formula	symmetry	system	method	remark	atomic volume [A^3/atom]	experiment
zinc gallium telluride (ZnGa₂Te₄)	P-42m	-	LDA	-	29	-
sodium lithium gold carbide NaLi₂Au₃C₆	R32	-	r2SCAN	-	18	-
Al₂B₃N₅	I-4m2	pressurized to 5 GPa	SCAN	-	7	-
NaRb2TlF6	R-3	-0.75% biaxial strain in the (0001) plane	PBEsol	-	17	-
In3GaP3As	Amm2	+3% biaxial strain in the (001) plane	r2SCAN	-	26	-
manganese zinc carbide Mn₃ZnC	Pm-3m	-	r2SCAN	-	13	-
Sn₃Se₄TeS	Cm	-	r2SCAN+rVV10+SOC	-	27	-
cobalt lead fluoride CoPbF₆	R-3	-	PBEsol	-	15	-
zirconium titanium nitride ZrTi₃N₂	Imma	-	PBEsol	-	13	-
beta-PdCu	-	ε_biax = -0.5% in the (111) plane	HSE06	-	13	unstrained PdCu (Pm-3m): volume = 13.34 Å³/atom (diffraction)
SrBiAsO₆	P312	-	PBEsol	-	14	-
ZnInAsSe	R3m	-	PBEsol	-	25	-
strontium iridium rhodium oxide SrIrRhO₆	P312	-	MS-PBEl	doubtful	14	-
Ba3SnS4	Pmm2	at 6 GPa	HSE12s+SOC	-	27	-
calcium lead titanium oxide CaPbTi₂O₆	P4mm	-	MACE-MPA-0+D3(BJ) (machine-learned potential)	-	12	-
calcium yttrium selenide CaYSe₂	P4/mmm	-	SCAN+rVV10	-	24	-
LaTaNbCu2	I-4m2	-	PBEsol	-	19	-
tungsten vanadium carbide WVC₂	P-6	-	HSE06	-	10	-
ZrHf₂SSe₅	P3m1	ε_[11-20] = -1.5%, uniaxial	rVV10	-	25	-
ytterbium ruthenium phosphide YbRu₂P₂	I4/mmm	-	HISS	-	16	-
Ti₂WC₂Si	P3m1	-	HSE06	-	12	-
GeSi₂	P-3m1	ε_biax = +1.5% in the (0001) plane	WC	-	21	-
francium magnesium zinc iodide Fr₂MgZnI₆	P-3m1	-	r2SCAN+SOC	-	42	-
intermetallic PdRh₂Ga₃	P4/mmm	-	HSE06	-	14	-
K₂S₂O₅	P2₁/m	ε_biax = -1.5% in the (001) plane	PBEsol	-	17	unstrained K2S2O5 (P21/m): volume = 17.50 Å³/atom (diffraction)
stannite Ag₂CoSnS₄	-	-	HSE06	not the ground state	23	-
Al₄SbAs₃	Pm-3m	-	OFR2	-	19	-
PdPtNi₂GeSi	P4mm	-	LDA	-	13	-
lithium tetrachloroaluminate (LiAlCl₄)	I-4	-	HSE06	-	29	LiAlCl4 (P21/c): volume = 24.63 Å³/atom (diffraction)
zinc-blende beryllium sulfide	-	-	r2SCAN+rVV10	-	14	-
indium aluminum antimonide InAlSb₂	Pmmn	-	HISS	doubtful: it relaxed to a cell whose proportions differ from the given one's by over 8%	25	-
H2HgNCl	Pmma	+1% uniaxial strain along [010]	SCAN+rVV10	-	15	-